First-principles data

Mn2Pt3Ni2 (space group Cm) / r²SCAN / magnetization M 1.49 μB/atom
Mn3Pt5 (space group P2/m) / r²SCAN / cell volume per atom 14.9 Å3/atom
Mn2CoAl3 (space group P4/mmm) / PBEsol+DMFT / maximum PM-phase persistent d-shell moment 2.206 Bohr magnetons / highest instantaneous on-site magnetic moment of the d electrons 2.726 Bohr magnetons
NaSc2SbO6 (space group R3) / HLE17 (remark: doubtful) / harmonic average of the effective mass of holes over crystal directions 8.463 m0
calcium cyanamide (space group I-42d) / LDA / calculated energy band gap 3.42 eV
Li2ZnSiTe4 (space group P1) / SevenNet-0 (machine-learned potential) / frequency of the lowest Γ-point optical mode (negative values denote imaginary frequencies) 23.87 cm-1
C16H10ZnN4S4 (space group C2) / rVV10 / cell volume per atom 11.9 Å3/atom
NaCl-type erbium phosphide, +2.4% biaxial strain in the (110) plane / WC (remark: not the ground state; doubtful: the run may have ended in a false, metastable or unconverged electronic or spin state) / density of states within about 0.2 eV of the Fermi energy 8.460 states/eV per atom / average Fermi velocity 0.353 10⁵ m/s / spin polarization near the Fermi level -95.98 % / largest single-site spin moment (m_max) 2.666 Bohr magnetons [expt.: unstrained ErP (Fm-3m): ordered moment = 5.7 μB (powder, for Er, neutron diffraction)]
tetragonal indium monotelluride, +0.8% uniaxial strain along [001] / BEEF-vdW / cell volume per atom 35.4 Å3/atom [expt.: unstrained InTe (Fm-3m): volume = 29.22 Å³/atom (diffraction)]
Cu2HgZrS2Te2 (space group C2), -2.25% uniaxial strain along [001], other dimensions held / GGA-PBEsol / effective mass of electrons 0.33 m0
Ti2CoPd3Ge3 (space group Amm2) / HSE06 (remark: doubtful) / ΔH_f -0.62 eV atom⁻¹
Pu2Co (space group P-62m) / rVV10 / magnetization M 3.46 μB/atom
Mo3Pt2NiSi3 (space group P3m1) / GGA-PBEsol / ΔH_f 0.03 eV atom⁻¹
NbV4Ir (space group F-43m) / GGA-PBEsol / cell volume per atom 13.8 Å3/atom
GaAlN2 (space group Cm) / GGA-PBEsol / harmonic average of the effective mass of holes over crystal directions 0.582 m0
RbLiGeF6 (space group P312) / evGW@r²SCAN / calculated direct gap E_g,dir 12.55 eV